{"formula": "Mo4GaS8", "sg": "F-43m", "case": "(001) surface, 4.8 Å film", "xc": "DFT-PBEsol", "surface energy [J/m²]": 0.58}
{"formula": "NiCoAs2", "sg": "P-3m1, No. 164", "case": "(11-20) face, d_slab = 5.4 Å", "xc": "DFT-PBE", "mean distance to the nearest neighbour [Å]": 2.302, "distance between the film's outermost nuclei [Å]": 3.667, "shortest distance between two atoms [Å]": 2.255}
{"formula": "lutetium monosulfide", "sg": "P63/mmc, No. 194", "case": "(10-10) face, d_slab = 9.4 Å", "xc": "DFT-r2SCAN", "work function [eV]": 3.76}
{"formula": "Mo2S3Se", "sg": "P3m1, No. 156", "xc": "DFT (LDA)", "calculated widest gap near the Fermi level [eV]": 0.621, "calculated gap between filled and empty levels [eV]": 0.621, "experimental value": "Mo2S3Se (alloy, P63/mmc): optical gap = 1.79 eV (1 layer, photoluminescence)"}
{"formula": "silver(I) nitrite", "sg": "Imm2, No. 44", "xc": "HSE06@PBE", "calculated smallest direct gap [eV]": 3.497}
{"formula": "B3NP2", "sg": "Imm2", "case": "(100) surface, 6.0 Å film", "xc": "PET-OMat-S (machine-learned potential)", "surface energy [J/m²]": 1.19}
{"formula": "KCsBr2", "sg": "R-3m, No. 166", "case": "neutral O_{i} defect, 28-site supercell", "xc": "HSE06@PBE", "calculated widest gap near the Fermi level [eV]": 4.575, "calculated gap between filled and empty levels [eV]": 4.575}
{"formula": "W4Se5Te3", "sg": "P3m1, No. 156", "xc": "PBE+D3(BJ)", "calculated widest gap near the Fermi level [eV]": 0.477, "calculated gap between filled and empty levels [eV]": 0.477}
{"formula": "In4O3Te3", "sg": "P1, No. 1", "case": "neutral V_{In} defect (site 3 of 4), 30-site supercell", "xc": "DFT-r2SCAN", "mean outward shift of the defect site's first shell of neighbours [Å]": 0.116, "largest shift of a host atom [Å]": 1.341}
{"formula": "CoNi3Si8", "sg": "Pm-3m", "case": "Zn substituting for Si, 1 in 16", "xc": "DFT-PBE", "substitution energy [eV]": 0.24}
{"formula": "VHfO4", "sg": "P21, No. 4", "case": "(001) face, d_slab = 9.9 Å", "xc": "DFT-PBEsol", "work function [eV]": 2.76}
{"formula": "ilmenite-type NaNbO3", "sg": "R-3", "case": "(10-11) surface, 13.4 Å film", "xc": "HSE06+D3(BJ)", "calculated smallest direct gap [eV]": 5.475, "experimental value": "bulk NaNbO3 (Pbcm): smallest direct gap = 4.45 eV (295 K, spectroscopic ellipsometry)"}
{"formula": "chalcopyrite MgSiN2", "sg": "I-42d", "case": "(110) surface, 14.7 Å film", "xc": "DFT-PBEsol", "mean distance to the nearest neighbour [Å]": 1.813, "distance between the film's outermost nuclei [Å]": 13.43, "shortest distance between two atoms [Å]": 1.642}
{"formula": "stannite HgCu2GeS4", "case": "neutral V_{Hg} defect, referenced to the elemental phases, 32 atoms per supercell, biaxial ε∥ = +1.5% in (001)", "xc": "MACE-MPA-0+D3(BJ) (machine-learned potential)", "formation energy [eV]": 0.83}
{"formula": "Ti4C3N", "sg": "R-3m", "case": "(11-20) surface, 7.6 Å film", "xc": "PET-MAD-S 1.6 (machine-learned potential)", "surface energy [J/m²]": 3.81}
{"formula": "Zn2SeTe", "sg": "P3m1, No. 156", "case": "(11-20) face, d_slab = 8.2 Å", "xc": "PW91", "surface energy [J/m²]": 0.25}